First-principles data

## SnSi15 in P3m1, neutral Si vacancy (site 8 of 15), 64 atoms per supercell
r2SCAN meta-GGA results
remark: doubtful: the cells may differ in a second way, such as a distortion that only some of them made, so their differences needn't come from the stated change
avg. 1NN radial relaxation around the defect (+ outward, − inward): 0.061 angstrom
maximum change in position of a host atom: 0.285 angstrom

## InGaAl4SbAs5 in Cm
r2SCAN+D3(BJ) results
theoretical band gap: 0.9 eV

## Nb2Ni in I4/mcm
r2SCAN+rVV10 results
V/N: 15 A^3/atom

## CrWN2 in Cm, Fe dopant on a Cr site, 1 out of 8
SOGGA results
D(E) averaged from about 0.4 eV below to about 0.4 eV above EF: 0.471 states/eV per atom
total spin magnetic moment of the cell: 0.025 μ_B
maximum local spin moment: 2.569 μ_B

## MgMnO2 in C2/m, neutral Li interstitial, 32-atom supercell, elemental reference states
HSE06 hybrid DFT results
remark: doubtful: it includes the strain energy of another functional's geometry
E_f: 4.0 eV

## Au6Cu5 in Immm, (001) surface, 5.9 Å film
HSEsol results
D(E) averaged from about 0.2 eV below to about 0.2 eV above EF: 0.229 states/eV per atom

## Ti3MnPd4(1 1 0) surface in P4/mmm, 10.9 Å thin film
DFT (PBEsol) results
average distance from each atom to its closest neighbor: 2.548 angstrom
slab thickness between the outermost nuclei: 8.952 angstrom
minimum nearest-neighbour distance: 2.464 angstrom

## AgCu4Zn5(1 1 0) surface in P4/mmm, 8.1 Å thin film
HSE06 hybrid DFT results
remark: doubtful: it includes the strain energy of another functional's geometry
surface energy γ: 1.2 J m⁻²

## HfZr2Rh2NiAl3 in Amm2, (010) surface, 6.1 Å film
WC results
theoretical band gap: 0.0 eV

## NpAl3 in Pm-3m
PBEsol+SOC results
remark: not the ground state
D(E) averaged from about 0.4 eV below to about 0.4 eV above EF: 1.438 states/eV per atom
maximum local spin moment: 3.043 μ_B
largest orbital moment magnitude on any atom: 3.089 μ_B
lab value: ordered moment = 1.3 μB (for Np, roughly, at a low temperature, by neutron diffraction and Mössbauer spectroscopy, on a polycrystal)

## TaPtGe in Pnma
DFT (PBEsol) results
V/N: 16 A^3/atom

## Ta2W3, (001)-cut slab, approx. thickness: 8 Å, orientation: {100} (parent cubic basis)
DFT (PBEsol) results
length of lattice vector a: 3.195 angstrom
average distance from each atom to its closest neighbor: 2.685 angstrom
thickness between the outermost atoms: 6.063 angstrom

## Ta2NbNi3Al6 in Cm
r2SCAN meta-GGA results
D(E) averaged from about 0.4 eV below to about 0.4 eV above EF: 0.596 states/eV per atom

## TlF in Pmmn, (010) surface, 8.9 Å film
HSE06 hybrid DFT results
theoretical minimum vertical band gap: 4.811 eV

## HgGeSe in Pmn2_1
DFT (PBEsol) results
frequency of the lowest Γ-point optical mode (negative values denote imaginary frequencies): 21.93 cm^-1

## V10CuAu in C2/m
r2SCAN meta-GGA results
mean nearest-neighbour (NN) distance of gold for a coordination number of 14: 2.798 angstrom
mean nearest-neighbour (NN) distance of copper for a coordination number of 14: 2.782 angstrom